First-principles data

Within MACE-MPA-0 (machine-learned potential), PtPb4 [Ccce] is found to have a V/N of 28.6 Å3/atom. When PtPb4 (P4/nbm) is measured, the volume is 26.55 Å³/atom (diffraction).
A neutral missing C atom (VC) (next to 4 Si) in GeSi<sub>2</sub>C<sub>2</sub>Sn [P3m1] (supercell size: 24 atoms) was studied in AM05, where its D(E) averaged from about 0.4 eV below to about 0.4 eV above E<sub>F</sub> equals 0.190 states/eV per atom.
Within PBE+D3, a nanosheet of 2H-SnS<sub>2</sub> [P-3m1] (2-layer) is found to have a calculated E<sub>gap</sub> of 1.41 eV. Experimentally, SnS2 (P-3m1) has a band gap of 2.27 eV (monolayer).
Within PET-OMat-S (machine-learned potential), TiCoNiSi<sub>6</sub> [I4mm] is found to have a ΔH<sub>f</sub> of -0.37 eV/atom.
Within r2SCAN, Ba<sub>2</sub>N [R-3m] is found to have a V/N of 35.5 Å3/atom. In the lab, it shows a volume of 35.03 Å³/atom (293 K, diffraction).
Within PBEsol, the (010) surface plane of YSc<sub>2</sub>In<sub>2</sub>N<sub>5</sub> [Immm] (film thickness 7.0 Å) is found to have an electron affinity of 2.63 eV.
Within PBEsol, Mg3SSeTe (11-20) [P3m1] (10.6 Å thick film) is found to have a mean NN distance of 2.508 Å, a vertical distance between the film's topmost and bottommost nuclei of 9.519 Å and a shortest interatomic distance of 2.357 Å.
A neutral missing As atom (VAs) in chalcopyrite BeSiAs<sub>2</sub> [I-42d] (vs. pure elements, 32 atoms/cell) was studied in r2SCAN, where its formation energy equals 3.39 eV.
Within LDA, a (010)-oriented slab of CaZrSi<sub>2</sub> (around 8 Å in thickness, indices relative to the ordered structure's axes, outermost Ca exchanged for La) (remark: doubtful) is found to have an electronic DOS g(E<sub>F</sub>) of 0.872 states/eV per atom.
A (10-10) film of Sr (about 11 Å thick) was studied in vdW-DF-cx (remark: doubtful: the average over energy may be far from the value at the Fermi level itself, and can even change the other way), where its D(E) averaged from about 0.2 eV below to about 0.2 eV above E<sub>F</sub> equals 1.517 states/eV per atom.
The (110) surface plane of BC8 Ge (4.9 Å slab, dangling bonds saturated with H) was studied in PBE, where its electron affinity equals 3.26 eV.
The (110) surface plane of HP3-SiS<sub>2</sub> (film thickness 10.0 Å) was studied in PBE, where its calculated direct gap E<sub>g</sub>,dir equals 2.495 eV.